Simulation summary

Ga$_{6}$P$_{5}$Sb in #8 was studied in DFT-r2SCAN, where its calculated largest eigenvalue gap in the neighborhood of the Fermi level equals 0.758 eV and its calculated gap between the highest occupied and lowest unoccupied levels equals 0.758 eV.
Within optB86b-vdW, Si$_{O}$ (site 1 of 2) in hexagonal tungsten trioxide in #191 (dopant: Si, 11.1%) (remark: doubtful: the moment doesn't fit the electron count, so bands are partly filled on this k-mesh) is found to have a calculated largest eigenvalue gap in the neighborhood of the Fermi level of 0.444 eV and a calculated gap between the highest occupied and lowest unoccupied levels of 0.000 eV. In experiments on WO3 (hexagonal, P6/mmm), the band gap is 2.74 eV (nanostructure, UV-vis diffuse reflectance).
Within DFT-r2SCAN, Pd substituting for Cu in Cu2B2S3Se in C2 (1 in 8) is found to have a calculated largest eigenvalue gap in the neighborhood of the Fermi level of 1.129 eV and a calculated gap between the highest occupied and lowest unoccupied levels of 0.152 eV.
Within HSE12s, La$_{3}$SbO$_{3}$ in #2 is found to have a calculated largest eigenvalue gap in the neighborhood of the Fermi level of 1.250 eV and a calculated gap between the highest occupied and lowest unoccupied levels of 1.250 eV.
Within DFT-r2SCAN, Fe$_{Sn}$ in BaAg$_{2}$SnSe$_{3}$Te in #1 (on 1 of 4 sublattice sites) (remark: doubtful: the moment doesn't fit the electron count, so bands are partly filled on this k-mesh) is found to have a calculated largest eigenvalue gap in the neighborhood of the Fermi level of 0.223 eV and a calculated gap between the highest occupied and lowest unoccupied levels of 0.000 eV.
V$_{Cr}^{0}$ (site 1 of 2) in ScAgCr$_{2}$O$_{8}$ (scandium silver chromium oxide) in #119 (36 atoms per supercell) was studied in DFT-PBEsol (remark: doubtful), where its calculated largest eigenvalue gap in the neighborhood of the Fermi level equals 0.320 eV.
Sn$_{Si}$ (site 1 of 2) in orthorhombic iron disilicide (on 1 of 16 sublattice sites) was studied in DFT-HSE06, where its calculated largest eigenvalue gap in the neighborhood of the Fermi level equals 1.360 eV and its calculated gap between the highest occupied and lowest unoccupied levels equals 1.360 eV. In experiments on undoped FeSi2 (orthorhombic β, Cmce), the band gap is 0.85 eV (298 K, direct).
chalcopyrite zinc silicon arsenide was studied in DFT-HSE06, where its calculated largest eigenvalue gap in the neighborhood of the Fermi level equals 1.840 eV and its calculated gap between the highest occupied and lowest unoccupied levels equals 1.840 eV. When it is measured, the band gap is 1.7 eV (chalcopyrite, 298 K).